monoclinic SnGe5 (C2/m, monoclinic)
functional: SevenNet-0 (machine-learned potential)
volume: 25.8 Å³ per atom

orthorhombic In4S3 (Pnnm, orthorhombic)
functional: DFT (LDA)
volume: 23.8 Å³ per atom

monoclinic Bi2Sb2Te3Se3 (Pm, monoclinic)
functional: PET-OMAD-S+D3(BJ) (machine-learned potential)
volume: 28.1 Å³ per atom

orthorhombic Cd3SSeTe (Imm2, orthorhombic)
functional: DFT-PBE
volume: 30.6 Å³ per atom

cubic AlMn3C (Pm-3m, cubic)
functional: MACE-MPA-0 (machine-learned potential)
volume: 11.3 Å³ per atom

Li4CuAg3S4 (I-42m)
functional: DFT-PBEsol
volume: 16.5 Å³ per atom

tetragonal Mn2CsP2 (I4/mmm, tetragonal)
functional: MACE-MPA-0 (machine-learned potential)
volume: 21.5 Å³ per atom
lab value: volume = 23.87 Å³/atom (diffraction)

orthorhombic Bi2Se3 (bismuth(III) selenide) (Pnma, orthorhombic)
functional: DFT-PBE
volume: 30.4 Å³ per atom
lab value: volume = 28.11 Å³/atom (diffraction)

rhombohedral SnGe3I8 (R-3m, rhombohedral)
functional: DFT (LDA)
volume: 34.6 Å³ per atom

monoclinic ZnPS3 (C2/m, monoclinic)
functional: PBE+D3(BJ)
volume: 19.3 Å³ per atom

AgPt (P4/mmm)
functional: rSCAN
volume: 16.2 Å³ per atom

Si2CGe (R3m)
functional: DFT-PBE
volume: 15.5 Å³ per atom